DFT results

crystal	space group	theory	result	experimental value
Ca2ReTcO6	P21/c	DFT (r2SCAN)	V/N 11.6 Å³/atom	-
tetragonal Cs2SrI6	P4/mnc, tetragonal	DFT (PBE)	total magnetic moment per atom 0.00 Bohr magnetons per atom	-
orthorhombic GdTiO3	-	DFT (PBE)	mass density 7.06 g/cm3; ΔE vs. competing phases 19 meV atom⁻¹; cohesive energy Ec 6.86 eV/atom; N(EF) 0.43 per eV per atom	-
monoclinic CaBiO2Br	P21/m, monoclinic	r2SCAN+rVV10	ΔHf -2.14 eV/atom	-
BaCeAc3O7	R3m	hybrid DFT (HSE06)	theoretical minimum direct band gap 2.67 eV	-
rhombohedral BaNi2(AsO4)2	R-3, rhombohedral	DFT (r2SCAN)	ΔHf -1.75 eV/atom	-
orthorhombic CuVSe3	Pnma, orthorhombic	r2SCAN+D4	ΔHf -0.58 eV/atom	-
rhombohedral Cs5GdS4	R3, rhombohedral	DFT (PBE)	maximum local magnetic moment 6.90 μB; saturation magnetization 0.15 T; energy by which FM order is favored over the best competing order 0.0 meV per magnetic atom	-
trigonal Ca4U2O9	P3c1, trigonal	DFT (r2SCAN)	maximum local magnetic moment 0.88 μB; saturation magnetization 0.00 T; energy by which FM order is favored over the best competing order -3 meV per magnetic atom	-
scheelite EuAsO4	-	DFT (PBEsol)	ΔE(f → empty bands) in the Hubbard-I limit 8.4 eV	-
orthorhombic WO(PO4)	Pna21, orthorhombic	r2SCAN+U	maximum local magnetic moment 0.41 μB; saturation magnetization 0.12 T; energy by which FM order is favored over the best competing order 1 meV per magnetic atom	-
triclinic LiCoBO3	P-1, triclinic	r2SCAN+U	maximum local magnetic moment 2.53 μB; saturation magnetization 0.00 T; energy by which FM order is favored over the best competing order -3 meV per magnetic atom	-
Li2Mn3CrO8	C2/m	r2SCAN+U	total magnetic moment per atom 0.50 Bohr magnetons per atom	-
hexagonal LiB	P63/mmc, hexagonal	DFT (r2SCAN)	V/N 10.8 Å³/atom	-
β-Na2ThF6	-	DD-r2SCANH with spin-orbit coupling	theoretical band gap 12.26 eV	-
MnSe	P42cm	DFT (PBE)	ΔHf -0.35 eV/atom	MnSe (cubic, Fm-3m): formation enthalpy = -155.6 kJ/mol (298 K)
LaNiO3	R-3c	r2SCAN+U	mass density 7.17 g/cm3; ΔE vs. competing phases -41 meV atom⁻¹; N(EF) 0.13 per eV per atom	density = 7.219 g/cm³ (rhombohedral)
SrNi4Si2	I4/mcm	DFT (r2SCAN)	incompressibility 144 GPa	-
monoclinic HfPtSi	P21/m, monoclinic	DFT (r2SCAN)	total magnetic moment per atom 0.00 Bohr magnetons per atom	-
monoclinic Al2SiO2N2	Pm, monoclinic	DFT (r2SCAN)	theoretical minimum direct band gap 4.24 eV	Al2SiO2N2 (beta-sialon, P63/m): band gap = 5.0 eV (ceramic)
LaPt5As	P4/mmm	DFT (PBE)	ΔHf -0.58 eV/atom	-
tetragonal ZnMnSe2	P-4m2, tetragonal	hybrid DFT (HSE06)	theoretical minimum direct band gap 2.84 eV	-
orthorhombic Cs3IO4	Imm2, orthorhombic	r2SCAN+rVV10	theoretical band gap 2.57 eV	-
trigonal VSCl	P-3m1, trigonal	r2SCAN+rVV10	energy of exfoliation 17.2 meV/Å^2	-
orthorhombic OsSi2P4	Pmn21, orthorhombic	DFT (r2SCAN)	V/N 16.6 Å³/atom	-
rhombohedral Na3Au3Sb2	R-3m, rhombohedral	r2SCAN+rVV10	total magnetic moment per atom 0.00 Bohr magnetons per atom	-
vacancy-ordered double perovskite Cs2SnI6	-	DFT (PBE)	mass density 4.36 g/cm3; ΔE vs. competing phases -12 meV atom⁻¹; cohesive energy Ec 2.31 eV/atom	-
orthorhombic Mn3Rh3Ir2	Cmmm, orthorhombic	DFT (r2SCAN)	mass density 13.02 g/cm3; ΔE vs. competing phases 40 meV atom⁻¹; cohesive energy Ec 5.34 eV/atom; N(EF) 1.05 per eV per atom	-
PdO2	P42/mnm	DFT (PBE)	ΔHf -0.29 eV/atom	-
tetragonal Li2BaF4	I-42d, tetragonal	hybrid DFT (HSE06)	theoretical band gap 8.81 eV	-
rhombohedral H3B7O9	R3, rhombohedral	DFT (PBE)	ΔHf -1.85 eV/atom	-
cubic CdIn2S4	Fd-3m, cubic	r2SCAN+rVV10	mass density 4.86 g/cm3; cohesive energy Ec 3.52 eV/atom	density = 5 g/cm³